MAX-phase V2GeC | r²SCAN+D3 | average volume per atom 11.5 A^3/atom
PrLuSe3 in Cmcm | r²SCANh | average volume per atom 26.4 A^3/atom [lab value: volume 25.67 Å³/atom (193 K, diffraction)]
Heusler Rh2MnGe | optB88-vdW | average volume per atom 13.9 A^3/atom
GdVO4 in I4_1/amd | PBEsol, at 300 K with vibrations, on the crystal relaxed again in that | average volume per atom 13.6 A^3/atom [lab value: volume 13.63 Å³/atom (diffraction)]
alpha-Fe2O3 | LAK | average volume per atom 10.3 A^3/atom [lab value: volume 10.06 Å³/atom (diffraction)]
monoclinic TlGaSe2 | PBE+D3 (remark: D3 may have made this false; it relaxed far from the starting structure) | average volume per atom 28.6 A^3/atom [lab value: volume 28.00 Å³/atom (diffraction)]
CsCl-type CsBr in Pm-3m | r²SCAN+rVV10 | average volume per atom 38.7 A^3/atom
YAuGe in P6_3mc | GGA-PBE | average volume per atom 21.2 A^3/atom [lab value: volume 20.52 Å³/atom (diffraction)]
CaB4O7 in P2_1/c | rev-vdW-DF2 | average volume per atom 9.9 A^3/atom
hexagonal CrSi2 | vdW-DF-cx | average volume per atom 11.7 A^3/atom [lab value: volume 12.02 Å³/atom (diffraction)]
NaAsSe2 in Pbca | GGA-PBEsol | average volume per atom 25.6 A^3/atom [lab value: volume 26.13 Å³/atom (diffraction)]
gamma-Ni2SiO4 | vdW-DF-cx | average volume per atom 9.3 A^3/atom [lab value: volume 9.30 Å³/atom (296 K, diffraction)]
GdCd4O(BO3)3 in Cm | r²SCAN+rVV10 | average volume per atom 11.9 A^3/atom [lab value: volume 12.04 Å³/atom (293 K, diffraction)]
LaRh in Cmcm | r2SCAN meta-GGA | average volume per atom 23.6 A^3/atom
Rh2TiSn in I4/mmm | PBE0 | average volume per atom 15.3 A^3/atom
rhombohedral CsGeI3 | HSEsol | average volume per atom 41.5 A^3/atom [lab value: volume 42.79 Å³/atom (293 K, diffraction)]
GdRh2Si2 in I4/mmm | BEEF-vdW | average volume per atom 16.8 A^3/atom
Rb3Sb2Br9 in P-3m1 | rVV10 | average volume per atom 36.3 A^3/atom [lab value: volume 37.89 Å³/atom (diffraction)]
Ti2InC MAX phase | HSEsol | average volume per atom 14.5 A^3/atom
B2 TiCo in Pm-3m | HSE06+D3 | average volume per atom 13.0 A^3/atom
AgCd2GaS4 in Pmn21 | revTPSS | average volume per atom 23.7 A^3/atom [lab value: volume 23.30 Å³/atom (293 K, diffraction)]
hexagonal Pd2Ge in P-62m | PET-OMATPES (a learned potential that was trained on r²SCAN), at its own relaxed structure and not DFT's | average volume per atom 15.1 A^3/atom
BaHo2CuO5 in Pnma | HSEsol | average volume per atom 13.1 A^3/atom [lab value: volume 13.67 Å³/atom (diffraction)]
ScAg2 in I4/mmm | MACE-MPA-0 (a learned potential that was trained on PBE), at its own relaxed structure and not DFT's | average volume per atom 19.2 A^3/atom
monoclinic B2S3 in P2_1/c | MACE-MPA-0 (a learned potential that was trained on PBE), at its own relaxed structure and not DFT's | average volume per atom 24.8 A^3/atom [lab value: volume 20.04 Å³/atom (diffraction)]
RbPb2Br5 in I4/mcm | r²SCANh | average volume per atom 33.3 A^3/atom [lab value: volume 32.05 Å³/atom (diffraction)]
half-Heusler TiCoSn | LAK | average volume per atom 18.7 A^3/atom [lab value: volume 18.08 Å³/atom (diffraction)]
W5B21 in P6_3/m | revTPSS | average volume per atom 8.4 A^3/atom
CsCl-type LuPd in Pm-3m | HSEsol | average volume per atom 19.7 A^3/atom [lab value: volume 20.04 Å³/atom (diffraction)]
LuCo3 in R-3m | B3LYP | average volume per atom 15.2 A^3/atom
NaIn(TeO3)2 in Pbca | MS2 | average volume per atom 14.9 A^3/atom [lab value: volume 14.96 Å³/atom (298 K, diffraction)]
CaZn2N2 in P-3m1 | r²SCANh | average volume per atom 12.2 A^3/atom